Simulation summary

At the DFT-LDA level, Ruddlesden-Popper Ba2ZrO4 in I4/mmm shows an E_form of -3.5 eV/atom.

At the MS2 level, AuCu2Sn3 in P63/mmc (remark: doubtful: it includes the strain energy of another functional's geometry) shows an E_form of -0.2 eV/atom.

At the vdW-DF3-opt1 level, Ba2ScBiO6 in Fm-3m shows a calculated Eg (direct) of 1.712 eV.

At the optB88-vdW level, Nb6GeSb in Pm-3 (remark: doubtful: it includes the strain energy of another functional's geometry) shows an E_form of -0.2 eV/atom.

According to r²SCAN, CdSiN2 in R-3m has a volumetric mass density of 4.494 g/cc, an avg. NN distance rNN of 1.797 Å, a unit-cell edge length a of 3.594 Å, a c of 16.70 Å and an average nearest-neighbor distance at the 2-coordinate Si site of 1.599 Å.

At the HSE level, In2HfBr2I4 in C2/m (-3% isotropic strain within the (100) plane) (remark: doubtful) shows a conduction-band effective mass of 0.98 m_0.

At the GGA-PBEsol level, Ta2GaSi in P63/mmc shows an E_form of -0.1 eV/atom.

According to MACE-MPA-0 (machine-learned potential), Cd5SnSTeSe4 in Cm (remark: without LO-TO splitting) has a highest Γ-point phonon frequency of 185 cm-1.

Experiment gives unstrained Ag (P63/mmc) a volume of 18.04 Å³/atom (diffraction). According to DFT-LDA, 4H-metallic silver ([11-20] axis strained uniaxially by -2%) has an average volume per atom of 16 Å³/atom.

At the PET-OMAD-S (machine-learned potential) level, LiNbIrTl in F-43m (using the LiNbIrAl cell parameters) shows a polycrystalline P-wave velocity of 4.865 km s⁻¹, a vt (polycrystal) of 2.101 km s⁻¹ and a Debye temperature derived from elastic moduli of 290.9 K.

According to r²SCAN+rVV10, MnGeO4 in C2/m has a volumetric mass density of 5.006 g/cc, an avg. NN distance rNN of 1.901 Å, a unit-cell edge length a of 10.24 Å, a lattice parameter b of 2.853 Å, a c of 4.961 Å and a β (conventional cell) of 118.8 deg.

According to GGA-PBEsol, Ga2Al6N4Sb3As in Cm has an average volume per atom of 18 Å³/atom.

Experimentally, unstrained BaFeO3 (cubic perovskite, Pm-3m) has a saturation moment per atom of 0.7 μB (powder, in a saturating field, magnetisation). At the GGA-PBEsol level, cubic BaFeO3 ([111] axis strained uniaxially by -1.2%) shows a total magnetic moment per atom of 0.7 μB per atom.

According to HSE, CaSn4Se5 in R-3m (+3.6% shear strain between [0001] and [11-20]) has a calculated Eg (direct) of 0.216 eV, a strain energy of 4.704 meV per atom and a σ_shear of 1.640 GPa.

At the PET-OMat-S (machine-learned potential) level, La2Cr2CSi2 in I4/mmm (2 GPa) shows an average volume per atom of 18 Å³/atom.

As measured, unstrained Bi2Se3 (quintuple-layer structure, R-3m) has a band gap of 0.3 eV (ARPES). At the HSE level, orthorhombic Bi2Se3 in Pnma (-1.5% uniaxial strain along [010]) shows a calculated Eg (direct) of 1.555 eV.